DFT results

| Compound | Space group | System | Theory | Remark | Result | experiment |
|---|---|---|---|---|---|---|
| rhombohedral CoRhCl6 | R-3 | at 6 GPa | r2SCAN | doubtful: the run may have ended in a false, metastable or unconverged electronic or spin state | magnetic moment 0.49 μB per atom | - |
| tetragonal MnPd2In | I4/mmm | - | MACE-MPA-0 (machine-learned potential) | doubtful: it relaxed to a cell whose proportions differ from the given one's by over 8% | shear modulus (Hill average) 41.65 GPa; Young's modulus (Hill average) 112.7 GPa; elastic constant C11 179.4 GPa; elastic constant C12 72.39 GPa; elastic constant C13 125.8 GPa; elastic constant C33 165.1 GPa | - |
| monoclinic SnPTe3 | P21/m | on the lattice of SnAsTe3 | PBEsol | - | reflectance at 589 nm 58.80 %; refractive index at 589 nm 3.979; extinction coefficient at 589 nm 3.720; refractive index at 193 nm 0.913; extinction coefficient at 193 nm 1.978 | - |
| orthorhombic BaPb3S4 | Cmmm | - | optB88-vdW | doubtful: it includes the strain energy of another functional's geometry | formation energy -1.13 eV per atom | - |
| Y4H11F | Cm | - | HSE06 | doubtful: it includes the strain energy of another functional's geometry | formation energy -0.98 eV per atom | - |
| cubic NbV4Ni | F-43m | - | PBEsol | - | bulk modulus 183 GPa | - |
| monoclinic La2CoRu2Ni | C2/m | - | MACE-MPA-0 (machine-learned potential) | - | formation energy -0.19 eV per atom | - |
| monoclinic Bi4As4Se8TeS3 | Pm | - | rev-vdW-DF2 | - | volume 25.7 Å³ per atom | - |
| SnWS4 | R3m | - | rVV10 | without LO-TO splitting | highest zone-center phonon 387 cm⁻¹ | - |
| C49 ZrSi2 | - | +2.25% uniaxial strain along [100] | r2SCAN | - | lattice constant a 3.771 Å; lattice constant b 14.77 Å; lattice constant c 3.648 Å; density 4.819 g/cm³; mean distance to the nearest neighbour 2.585 Å; shortest distance from Zr to its first shell of neighbours 2.738 Å | ZrSi2 (Cmcm): a = 3.698, b = 14.761, c = 3.665 Å (X-ray powder diffraction, on the paper's own axes); unstrained ZrSi2 (orthorhombic, Cmcm): density 4880 kg/m³, or 4.88 g/cm³ |
| monoclinic MgSn2Se3 | C2/m | C2/m order | MACE-MPA-0 (machine-learned potential) | - | bulk modulus 50 GPa | - |
| anatase TiO2 | I41/amd | +0.75% shear strain between [001] and [110] | Buckingham (force field) | - | energy relative to the unstrained cell 0.057 meV/atom; shear stress 0.250 GPa | - |
| monoclinic Mn2Pt2Ni5 | C2/m | - | PBEsol | - | mean distance from the Mn site to its 12 nearest neighbours 2.563 Å | - |
| hexagonal Hf3Rh2PdAl3 | P-62m | -2% biaxial strain in the (0001) plane | PET-OMat-S (machine-learned potential) | - | volume 17.0 Å³ per atom | - |
| rhombohedral V2WNb2 | R-3m | - | PBEsol | - | lowest optical phonon at the zone centre (negative if imaginary) 154.9 cm⁻¹ | - |
| CdI2-type HfSe2 | - | +3% uniaxial strain along [1-100] | HSE06+D3 | - | lattice constant a 3.816 Å; lattice constant c 6.303 Å; density 7.155 g/cm³; mean distance to the nearest neighbour 2.661 Å; shortest distance from Se to its first shell of neighbours 2.661 Å; longest distance from Se to its first shell of neighbours 2.688 Å | unstrained HfSe2 (P-3m1): density 7.46 g/cm³; unstrained HfSe2 (hexagonal, P-3m1): a = 3.75 Å |
| Ru2CoAgAl6 | Amm2 | at 20 GPa | PBEsol | - | density of states within about 0.2 eV of the Fermi level 0.342 states/eV per atom | - |
| rhombohedral NiCr2SnO6 | R3 | - | PBEsol | - | largest spin moment on one atom 2.794 μB; hole mass (harmonic mean over directions) 3.759 m_e | - |
| PtInSi | P4/nmm | +0.75% uniaxial strain along [110] | vdW-DF2 | - | density of states within about 0.2 eV of the Fermi level 0.334 states/eV per atom | - |
| hexagonal Ba5Ga6 | P-6m2 | - | r2SCAN | - | volume 30.8 Å³ per atom | - |
| SrMg4O5 | C2/m | +4.5% biaxial strain in the (001) plane | r2SCAN | - | calculated smallest direct gap 4.157 eV | - |
| orthorhombic RuNiCu | Imm2 | +0.8% uniaxial strain along [010] | r2SCAN | - | longest distance from Cu to its first shell of neighbours 2.607 Å; mean transverse strain -0.315 % | - |
| rhombohedral LiFeF6 | R-3 | - | r2SCAN | - | formation energy -2.20 eV per atom | - |
| A15 V3Sn | - | -1% biaxial strain in the (111) plane | HSE12s | - | volume 14.7 Å³ per atom | unstrained V3Sn (Pm-3n): volume 15.44 Å³/atom (diffraction) |